Cu2RhF6 (R-3) was studied in rVV10, where its D(E) averaged from about 0.2 eV below to about 0.2 eV above E_F equals 0.850 states/eV per atom, its spin polarisation in the vicinity of the Fermi level equals -96.86 % and its maximum site-projected spin moment equals 0.367 μ_B.
orthorhombic Fe5Co6In (Immm) was studied in r2SCAN, where its D(E) averaged from about 0.4 eV below to about 0.4 eV above E_F equals 0.264 states/eV per atom, its spin polarisation in the vicinity of the Fermi level equals 9.39 % and its maximum site-projected spin moment equals 3.112 μ_B.
Within PBEsol+DMFT, orthorhombic Cu2PbS2Te (Imm2) is found to have a largest persistent d-electron local moment in the paramagnet of 0.019 μ_B, a highest instantaneous on-site magnetic moment of the d electrons of 0.439 μ_B and a quasiparticle mass enhancement of 1.009.
tetragonal HfCo2Sn (P42/mmc) was studied in PBEsol, where its D(E) averaged from about 0.4 eV below to about 0.4 eV above E_F equals 0.781 states/eV per atom, its spin polarisation in the vicinity of the Fermi level equals -15.03 %, its maximum site-projected spin moment equals 0.635 μ_B, its magneto-crystalline anisotropy energy per atom (positive values indicate an easy axis) equals -0.053 meV atom⁻¹, its magneto-crystalline anisotropy energy (MAE) per volume (positive values favour an easy axis) equals -0.572 MJ/m³ and its μ_orb of the most magnetic element equals 0.045 μ_B.
orthorhombic lanthanum manganite (Pnma) was studied in HSE06, where its maximum site-projected spin moment equals 3.894 μ_B. Experimentally, LaMnO3 (Pnma) has an ordered moment of 3.87 μB (orthorhombic perovskite, powder, for Mn, earlier experiment).
monoclinic Nb2WAl12 (Cm) was studied in r2SCAN, where its E_form equals -0.19 eV atom⁻¹.
triclinic C6H2B2Cl2O4 (P-1) (pressurized to 4 GPa) was studied in LDA (remark: doubtful), where its hole effective mass m_h* harmonically averaged over directions equals 1.104 m₀.
Within SevenNet-0 (machine-learned potential), rhombohedral YInTeSe (R3m) is found to have an E_form of -1.17 eV atom⁻¹.
Within N12-SX, tetragonal Y2Hg2In (P4/mbm) is found to have a calculated bandgap energy of 0.00 eV.
Within PBEsol+D3(BJ), hexagonal GaAl2Sb3 (P63mc) (remark: doubtful: it includes the strain energy of another functional's geometry) is found to have an E_form of -0.03 eV atom⁻¹.
bcc lithium metal was studied in LDA, where its bulk elastic modulus equals 15 GPa. Measurements on it find a bulk modulus of 11.5 GPa (compressibility).
Within WC, Sr3Ca5Ni2S12 (R32) is found to have a calculated bandgap energy of 0.36 eV.